Simulation summary

compound  symmetry  system  theory  remark  computed E_g [eV]  observed
VMnSc2O6  No. 146  -  DFT-HSE06  -  0.0  -
Pd12NbZrSb2  No. 139  -  r2SCAN+SOC  -  0.0  -
Cr2ZrSiC4  No. 156  -  DFT-HSE06  -  0.0  -
K6H4ClF  No. 12  -  DSH  -  6.7  -
BaCdBiF  P4/nmm  -  DFT-PBEsol  -  0.2  -
PbCsBr3  No. 167  -  DD-RSH-CAM  -  3.4  -
In2AlSe4  I-4  +1.5% biaxial strain in the (001) plane  DFT-r2SCAN  -  0.0  -
Al6PtCoRh4  No. 123  -  DFT-PBEsol  -  0.0  -
C16H11ClO  P1  +1% biaxial strain in the (001) plane, other dimensions held  HSE06+D3(BJ)  -  3.1  -
ordered WTe1.75S0.25  No. 6  -  HSE06+D3(BJ)  -  0.0  -
AgLaSbF  No. 129  -3% uniaxial strain along [001], other dimensions held  AM05  -  0.0  -
GaZnCu2Te4  No. 42  -  DFT-HSE06  -  0.0  -
Al3Ga2N4P  No. 119  -  TM  -  0.0  -
InPt2U  No. 139  +3% biaxial strain in the (001) plane, other dimensions held  HISS  -  0.0  -
Te2SeSO8  No. 8  +1% uniaxial strain along [010]  MN15  -  5.9  -
C8H18N2O4  No. 12  at 1.5 GPa  GLLB-SC  -  7.8  -
ZnMg2P2  No. 72  -  DFT-r2SCAN  -  0.3  -
C14H12F12I2N2  No. 2  at 6 GPa  HSE06+D3(BJ)  -  5.1  -
K2CuAuI6  I4/mmm  -  DFT-HSE06  doubtful: two programs disagree under PBEsol  1.4  -
HfS2  P-3m1  on the lattice of HfSe2  rev-vdW-DF2  -  1.3  unstrained HfS2 (1T octahedral layered, P-3m1): band gap 1.96 eV
Hg2Mg2S3Te  P4mm  on the lattice of Hg2Cd2S3Te  DFT-PBEsol  -  0.0  -
Ni2KTe2  No. 139  -  vdW-DF3-opt1  -  0.0  -
Ca2MnBiO6  C2/m  -1.6% uniaxial strain along [010]  DFT-HSE06  -  0.0  -
AlN  -  +4.5% shear strain between [1-100] and [11-20]  HSEsol  -  5.6  unstrained AlN (P63mc): band gap 6.1 eV